DFT results

Task: estimate the r2SCAN result for SnNiCuSe4 (Imma, orthorhombic).
Answer: density ρ 6.253 g/cc, average nearest-neighbour interatomic distance 2.450 angstrom, a-axis lattice constant 7.475 angstrom, lattice constant b 7.571 angstrom, c 10.45 angstrom and avg. NN distance at the Ni site (6 neighbors) 2.490 angstrom

Q: What does HSE06+D3 give for C3H5AuFN (P21/m, monoclinic)?
A: The density ρ is 3.651 g/cc, the average nearest-neighbour interatomic distance is 1.254 angstrom, the a-axis lattice constant is 4.362 angstrom, the lattice constant b is 6.122 angstrom, the c is 9.235 angstrom and the β (conventional cell) is 91.05 °.

Q: What does HSE06+D3 give for C10H4O2Se4 (P-1, triclinic)?
A: The density ρ is 2.662 g/cc, the average nearest-neighbour interatomic distance is 1.374 angstrom, the a-axis lattice constant is 7.453 angstrom, the lattice constant b is 8.328 angstrom, the c is 10.05 angstrom and the Se-site bond distance averaged over the first neighbor shell is 2.184 angstrom.

Q: What does r2SCAN give for Nb10Si7 (P-31m)?
A: The density ρ is 6.882 g/cc, the average nearest-neighbour interatomic distance is 2.575 angstrom, the a-axis lattice constant is 7.684 angstrom, the c is 5.312 angstrom and the Si-site bond distance averaged over the first neighbor shell is 2.809 angstrom.

Q: What does r2SCAN give for PdY2Si (P21/m, monoclinic)?
A: The density ρ is 5.710 g/cc, the average nearest-neighbour interatomic distance is 2.813 angstrom, the a-axis lattice constant is 5.816 angstrom, the lattice constant b is 4.257 angstrom, the c is 7.823 angstrom and the β (conventional cell) is 110.3 °.

Q: What does PBEsol give for CoPd4RuSi3 (Amm2, orthorhombic)?
A: The density ρ is 9.304 g/cc, the average nearest-neighbour interatomic distance is 2.343 angstrom, the a-axis lattice constant is 3.679 angstrom, the lattice constant b is 10.67 angstrom, the c is 6.090 angstrom and the avg. NN distance at the Co site (4 neighbors) is 2.295 angstrom.

Task: estimate the PBEsol result for TaZr3Co4 (Pmmm).
Answer: density ρ 9.497 g/cc, average nearest-neighbour interatomic distance 2.611 angstrom, a-axis lattice constant 3.064 angstrom, lattice constant b 4.357 angstrom, c 9.041 angstrom and avg. NN distance at the Ta site (8 neighbors) 2.589 angstrom

Task: estimate the r2SCAN result for Nb3Au (Pm-3n) (-0.75% uniaxial strain along [001]).
Answer: density ρ 11.19 g/cc, average nearest-neighbour interatomic distance 2.674 angstrom, shortest Au–neighbor distance in the first coordination shell 2.900 angstrom, longest Au bond length in the first coordination shell 2.918 angstrom and average lateral strain 0.187 %

Q: What does r2SCAN give for AlBiPAs (Cm, monoclinic)?
A: The density ρ is 5.202 g/cc, the average nearest-neighbour interatomic distance is 2.474 angstrom, the a-axis lattice constant is 13.36 angstrom, the lattice constant b is 4.013 angstrom, the c is 8.502 angstrom and the β (conventional cell) is 106.7 °.

Task: estimate the HSE06+D3 result for ScSeCl (Pmmn, orthorhombic).
Answer: density ρ 3.478 g/cc, average nearest-neighbour interatomic distance 2.565 angstrom, a-axis lattice constant 3.749 angstrom, lattice constant b 5.354 angstrom, c 7.583 angstrom and avg. NN distance at the Se site (4 neighbors) 2.690 angstrom

Q: What does r2SCAN give for YCaSe2 (Imma, orthorhombic)?
A: The density ρ is 4.811 g/cc, the average nearest-neighbour interatomic distance is 2.905 angstrom, the a-axis lattice constant is 8.222 angstrom, the lattice constant b is 11.65 angstrom and the c is 8.268 angstrom.

Task: estimate the r2SCAN result for CrHf3Ta2N6 (C2/m, monoclinic).
Answer: density ρ 13.02 g/cc, average nearest-neighbour interatomic distance 2.174 angstrom, a-axis lattice constant 15.39 angstrom, lattice constant b 3.023 angstrom, c 5.663 angstrom and β (conventional cell) 90.22 °

Q: What does PBEsol give for Ta4RhIn (I422)?
A: The density ρ is 14.66 g/cc, the average nearest-neighbour interatomic distance is 2.691 angstrom, the a-axis lattice constant is 6.445 angstrom, the c is 5.137 angstrom and the avg. NN distance at the In site (10 neighbors) is 2.727 angstrom.

Measurements on Co2Ge (P63/mmc) find a density of 8.91 g/cm³ (hexagonal, theoretical) and a = 3.93, c = 5 Å (NiAs type, composition may deviate from nominal).
Task: estimate the r2SCAN result for Ni2In-type Co2Ge.
Answer: density ρ 9.441 g/cc, average nearest-neighbour interatomic distance 2.347 angstrom, a-axis lattice constant 3.957 angstrom, c 4.941 angstrom and Co-site bond distance averaged over the first neighbor shell 2.539 angstrom

Q: What does rev-vdW-DF2 give for Sn3TaSe8 (P2/m, monoclinic)?
A: The density ρ is 6.307 g/cc, the average nearest-neighbour interatomic distance is 2.680 angstrom, the a-axis lattice constant is 6.763 angstrom, the lattice constant b is 3.772 angstrom, the c is 12.06 angstrom and the β (conventional cell) is 90.40 °.

Q: What does PBEsol give for CrFe5Pt (R3m)?
A: The density ρ is 10.60 g/cc, the average nearest-neighbour interatomic distance is 2.475 angstrom, the a-axis lattice constant is 2.586 angstrom, the c is 42.68 angstrom and the avg. NN distance at the Pt site (12 neighbors) is 2.629 angstrom.

Task: estimate the r2SCAN result for Ti2MnRh2NiGa2 (P-4m2).
Answer: density ρ 8.700 g/cc, average nearest-neighbour interatomic distance 2.568 angstrom, a-axis lattice constant 4.188 angstrom, c 6.036 angstrom and avg. NN distance at the Ni site (14 neighbors) 2.762 angstrom

Task: estimate the PBEsol result for CoFe3Y2Ge4 (C222, orthorhombic).
Answer: density ρ 7.480 g/cc, average nearest-neighbour interatomic distance 2.456 angstrom, a-axis lattice constant 5.598 angstrom, lattice constant b 9.839 angstrom, c 5.600 angstrom and avg. NN distance at the Co site (4 neighbors) 2.303 angstrom

When ZnSe (F-43m) is measured, the density is 5.27 g/cm³ (Irtran 4).
Task: estimate the HSE06 result for ZnSe (R3m, rhombohedral).
Answer: density ρ 5.172 g/cc, average nearest-neighbour interatomic distance 2.468 angstrom, a-axis lattice constant 4.028 angstrom, c 29.69 angstrom and avg. NN distance at the Se site (4 neighbors) 2.469 angstrom

Q: What does HSE06 give for RbGeBiI6 (P312, trigonal)?
A: The density ρ is 4.272 g/cc, the average nearest-neighbour interatomic distance is 3.104 angstrom, the a-axis lattice constant is 7.839 angstrom, the c is 8.243 angstrom and the avg. NN distance at the Rb site (6 neighbors) is 3.731 angstrom.

Task: estimate the HSE06 result for GaMg2SbN4 (Pmc21, orthorhombic).
Answer: density ρ 4.770 g/cc, average nearest-neighbour interatomic distance 1.967 angstrom, a-axis lattice constant 6.589 angstrom, lattice constant b 5.858 angstrom and c 5.341 angstrom

In experiments on Cs3NbO8 (I-42m), a = 7.395 Å (powder X-ray diffraction).
Q: What does HSE06 give for Cs3NbO8 (I-42m)?
A: The density ρ is 4.378 g/cc, the average nearest-neighbour interatomic distance is 1.896 angstrom, the a-axis lattice constant is 7.450 angstrom, the c is 8.468 angstrom and the Cs-site bond distance averaged over the first neighbor shell is 3.257 angstrom.

Task: estimate the r2SCAN result for FeMnCo2Pt8 (P-31m).
Answer: density ρ 17.16 g/cc, average nearest-neighbour interatomic distance 2.665 angstrom, a-axis lattice constant 4.751 angstrom, c 8.861 angstrom and avg. NN distance at the Pt site (12 neighbors) 2.743 angstrom

Task: estimate the r2SCAN result for FeMoSrP2 (I-4m2, tetragonal).
Answer: density ρ 5.345 g/cc, average nearest-neighbour interatomic distance 2.553 angstrom, a-axis lattice constant 3.858 angstrom, c 12.58 angstrom and avg. NN distance at the Mo site (4 neighbors) 2.381 angstrom

Q: What does r2SCAN give for HfLu3N4 (Cmmm, orthorhombic)?
A: The density ρ is 12.36 g/cc, the average nearest-neighbour interatomic distance is 2.304 angstrom, the a-axis lattice constant is 6.621 angstrom, the lattice constant b is 9.342 angstrom, the c is 3.300 angstrom and the avg. NN distance at the Lu site (6 neighbors) is 2.358 angstrom.

Q: What does r2SCAN give for Zn7Ni (Fm-3m, cubic)?
A: The density ρ is 8.064 g/cc, the average nearest-neighbour interatomic distance is 2.659 angstrom, the a-axis lattice constant is 7.520 angstrom and the avg. NN distance at the Ni site (12 neighbors) is 2.659 angstrom.

Task: estimate the HSE06 result for GaCa2BaO4F (I4/mcm, tetragonal).
Answer: density ρ 4.977 g/cc, average nearest-neighbour interatomic distance 2.134 angstrom, a-axis lattice constant 6.656 angstrom, c 11.15 angstrom and avg. NN distance at the Ca site (8 neighbors) 2.496 angstrom

Q: What does r2SCAN give for Hg10Au3AgMg2 (Cm, monoclinic)?
A: The density ρ is 12.42 g/cc, the average nearest-neighbour interatomic distance is 2.834 angstrom, the a-axis lattice constant is 10.36 angstrom, the lattice constant b is 9.614 angstrom, the c is 7.497 angstrom and the β (conventional cell) is 99.53 °.

In the lab, CO2 (solid, Pa-3) shows a density of 1.562 g/cm³ (194.65 K, dry ice).
Task: estimate the HSE06+D3 result for CO2 (P42/mnm).
Answer: density ρ 1.609 g/cc, average nearest-neighbour interatomic distance 1.162 angstrom, c 4.826 angstrom and smallest separation between any carbon atom and another atom 1.162 angstrom

Q: What does r2SCAN+D3(BJ) give for C7H3F2As (P21/m)?
A: The density ρ is 1.922 g/cc, the average nearest-neighbour interatomic distance is 1.256 angstrom, the a-axis lattice constant is 3.867 angstrom, the lattice constant b is 7.632 angstrom, the c is 11.71 angstrom and the β (conventional cell) is 90.93 °.

Q: What does r2SCAN give for Pb2Ir (Fm-3m, cubic)?
A: The density ρ is 13.80 g/cc, the average nearest-neighbour interatomic distance is 2.873 angstrom, the a-axis lattice constant is 6.634 angstrom and the avg. NN distance at the Pb site (4 neighbors) is 2.873 angstrom.

Task: estimate the r2SCAN result for PtLi3NaO4 (P1, triclinic) (Cm ordering, 38% unlike pairs).
Answer: density ρ 4.920 g/cc and average nearest-neighbour interatomic distance 1.950 angstrom